Simulation summary

With r2SCAN, we obtain for In2Te (indium telluride) (P-3m1) (remark: without LO-TO splitting) a highest-frequency Γ mode without LO–TO splitting of 107 cm^-1. Calculations on MgO (magnesium oxide) (R-3m) with PBEsol (remark: without LO-TO splitting) yield a highest-frequency Γ mode without LO–TO splitting of 684 cm^-1. In experiments on MgO (rocksalt, Fm-3m), the highest zone-centre phonon is 396 cm⁻¹ (single crystal, 300 K, infrared spectroscopic ellipsometry). Calculations on the Mn-Pt compound MnPt (Pmma) with HSEsol (remark: not the ground state; doubtful; without LO-TO splitting) yield a highest-frequency Γ mode without LO–TO splitting of 240 cm^-1. With r2SCAN, we obtain for LaLuCu2O2Se2 (P4mm) (-2.4% uniaxial strain along [100]) (remark: without LO-TO splitting) a highest-frequency Γ mode without LO–TO splitting of 510 cm^-1. With PET-OMAD-S (machine-learned potential), we obtain for NaTlSe2 (sodium thallium selenide) (P-6m2) (remark: without LO-TO splitting) a highest-frequency Γ mode without LO–TO splitting of 192 cm^-1. Calculations on LaBiO2Se (P2_1/m) (-3% uniaxial strain along [001]) with PBEsol (remark: without LO-TO splitting) yield a highest-frequency Γ mode without LO–TO splitting of 444 cm^-1. With r2SCAN, we obtain for IrSbP (P21/c) (remark: without LO-TO splitting) a highest-frequency Γ mode without LO–TO splitting of 461 cm^-1. With PET-OMat-S (machine-learned potential), we obtain for SnSTe (F-43m) (remark: without LO-TO splitting) a highest-frequency Γ mode without LO–TO splitting of 286 cm^-1. With HSE06, we obtain for the Ni-Zn-Al compound NiZnAl (P4_2/mmc) (remark: without LO-TO splitting) a highest-frequency Γ mode without LO–TO splitting of 338 cm^-1. Calculations on Cs2GeF2Cl4 (I4/mmm) (+3% biaxial strain in the (001) plane, other dimensions held) with r2SCAN (remark: without LO-TO splitting) yield a highest-frequency Γ mode without LO–TO splitting of 605 cm^-1. With r2SCAN, we obtain for CsCl-type CoSi (Pm-3m) (+1% uniaxial strain along [001]) (remark: without LO-TO splitting) a highest-frequency Γ mode without LO–TO splitting of 290 cm^-1. As measured, unstrained CoSi (B20 cubic, P213) has a highest zone-centre phonon of 423.4 cm⁻¹ (single crystal, 40 K, inelastic neutron scattering). With r2SCAN, we obtain for the K-Mg-Bi compound KMg4Bi3 (R-3m) (remark: without LO-TO splitting) a highest-frequency Γ mode without LO–TO splitting of 288 cm^-1. Calculations on Cs2KMoBrF5 (I4mm) (-3% biaxial strain in the (001) plane) with CHGNet 0.3.0+D3(BJ) (machine-learned potential) (remark: without LO-TO splitting) yield a highest-frequency Γ mode without LO–TO splitting of 551 cm^-1. Calculations on BeCu2Cl4 (beryllium copper chloride) (I-42m) (at 8 GPa) with GFN1-xTB (tight binding) (remark: doubtful: it relaxed to a cell whose proportions differ from the given one's by over 8%; without LO-TO splitting) yield a highest-frequency Γ mode without LO–TO splitting of 595 cm^-1. With r2SCAN, we obtain for AlBiO3 (C2/m) (+2% biaxial strain in the (001) plane, other dimensions held) (remark: without LO-TO splitting) a highest-frequency Γ mode without LO–TO splitting of 641 cm^-1. Calculations on ordered MgBr0.5I1.5 (Pm) (+3% uniaxial strain along [010], other dimensions held) with HSE06+D3 (remark: without LO-TO splitting) yield a highest-frequency Γ mode without LO–TO splitting of 267 cm^-1.